Ti$_3$CS [P6$_3$mc] / DFT-r2SCAN / magnetic moment 0.00 Bohr magnetons per atom
Sr$_2$LuOsO$_6$ [P2$_1$/c] / DFT-r2SCAN / magnetic moment 0.00 Bohr magnetons per atom
Gd3InO6 [R-3] / DFT-r2SCAN / magnetic moment 0.00 Bohr magnetons per atom
BaSc$_2$(SeO$_3$)$_4$ [P-1] / r²SCAN+rVV10 / magnetic moment 0.00 Bohr magnetons per atom
CaV$_3$O$_8$ [C2/m] / r²SCAN+U+rVV10 (remark: the magnetic order is undecided) / magnetic moment 0.08 Bohr magnetons per atom
γ′-Fe$_3$NiN / DFT-r2SCAN / magnetic moment 1.77 Bohr magnetons per atom [expt.: saturation moment per atom 1.43 μB (powder)]
Be$_3$Al$_2$Si$_6$O$_{18}$ beryl / DFT-r2SCAN / magnetic moment 0.00 Bohr magnetons per atom
La$_8$Ge$_5$Se [I-4] / DFT-r2SCAN / magnetic moment 0.00 Bohr magnetons per atom
Cd$_2$As$_2$O$_7$ [Fd-3m] / DFT-HSE06 / magnetic moment 0.00 Bohr magnetons per atom
cubic BaF$_2$ [Fm-3m] / DFT-r2SCAN / magnetic moment 0.00 Bohr magnetons per atom
Li$_2$SiSe$_3$ [Cmc2$_1$] / DFT-r2SCAN / magnetic moment 0.00 Bohr magnetons per atom
LuTa$_7$O$_{19}$ [P-6c2] / DFT-r2SCAN / magnetic moment 0.00 Bohr magnetons per atom
NaAlP [C2/m] / DFT-r2SCAN / magnetic moment 0.00 Bohr magnetons per atom
Ca$_2$Hf$_3$O$_8$ [C2/m] / DFT-r2SCAN / magnetic moment 0.00 Bohr magnetons per atom
La$_2$MnGe$_4$ [Amm2] / DFT-r2SCAN / magnetic moment 0.00 Bohr magnetons per atom
Sc$_5$O$_7$ [P-1] / DFT-r2SCAN / magnetic moment 0.00 Bohr magnetons per atom
ScV$_2$O$_4$ [I4$_1$/amd] / r²SCAN+U / magnetic moment 0.00 Bohr magnetons per atom
NaC$_2$H$_3$N$_4$·2H$_2$O [Pnma] / r²SCAN+rVV10 / magnetic moment 0.00 Bohr magnetons per atom
MgTiNi [P4/nmm] / DFT-r2SCAN / magnetic moment 0.00 Bohr magnetons per atom
Ce3As2N2 [C2/m] / DFT-r2SCAN / magnetic moment 0.00 Bohr magnetons per atom
α-ZrSi / DFT-r2SCAN / magnetic moment 0.00 Bohr magnetons per atom
scheelite-type CaSeO$_4$ / r²SCAN+rVV10 / magnetic moment 0.00 Bohr magnetons per atom
Zr5TcZn4 [P4/mmm] / DFT-r2SCAN / magnetic moment 0.00 Bohr magnetons per atom
W2FeB2 [P4/mbm] / DFT-r2SCAN / magnetic moment 0.00 Bohr magnetons per atom